According to hybrid DFT (HSE06), Nb$_3$W$_5$ intermetallic in I-4m2 has a computed VBM–CBM gap of 0.00 eV.
According to HISS+SOC, TiTaNb$_2$ intermetallic in F-43m (in the unit cell of TiTaW$_2$) has a computed VBM–CBM gap of 0.00 eV.
According to LAK, InTe in Cm has a computed VBM–CBM gap of 0.88 eV. In experiments on InTe (I4/mcm), the band gap is 0.22 eV (polycrystal, optical absorption).
At the TM level, WMnAl intermetallic in I4mm (in the unit cell of CrMnAl) shows a computed VBM–CBM gap of 0.00 eV.
According to DD-RSH-CAM, GaIn2B2As5 in Cm has a computed VBM–CBM gap of 0.67 eV.
At the hybrid DFT (HSE06) level, Ca$_4$Au$_2$AsP in P2/m shows a computed VBM–CBM gap of 0.58 eV.
According to hybrid DFT (HSE06), HfIr$_2$Ga intermetallic in I4/mmm has a computed VBM–CBM gap of 0.00 eV.
At the hybrid DFT (HSE06) level, the strontium palladium fluoride SrPdF$_6$ in Fm-3m (under biaxial strain of +3% in the (001) plane, other dimensions fixed) shows a computed VBM–CBM gap of 4.42 eV.
According to DFT (PBEsol), Cu$_2$SnSiO$_6$ in Pmm2 (in the unit cell of Cu$_2$SnGeO$_6$) (remark: doubtful: the pseudopotential, basis or grid may have caused an error) has a computed VBM–CBM gap of 0.93 eV.
According to hybrid DFT (HSE06), Pb4Bi2O in I4/mmm has a computed VBM–CBM gap of 0.00 eV.
At the OFR2 level, BiRhLaO6 in P312 shows a computed VBM–CBM gap of 0.00 eV.
According to DFT (PBEsol), Y2IrSi in Amm2 (+1% uniaxial strain along [001]) has a computed VBM–CBM gap of 0.00 eV.
At the hybrid DFT (HSE06) level, the potassium silver oxide KAgO in P4/nmm shows a computed VBM–CBM gap of 1.21 eV.
At the hybrid DFT (HSE06) level, Au$_2$Ga intermetallic in P6$_3$/mmc shows a computed VBM–CBM gap of 0.00 eV.
At the r2SCAN+SOC level, Ta$_8$MnMo intermetallic in P-1 (at a pressure of 10 GPa) shows a computed VBM–CBM gap of 0.00 eV.
According to DFT (r2SCAN), the platinum aluminum silicide PtAlSi in P4/nmm (in the unit cell of PtGaSi) has a computed VBM–CBM gap of 0.00 eV.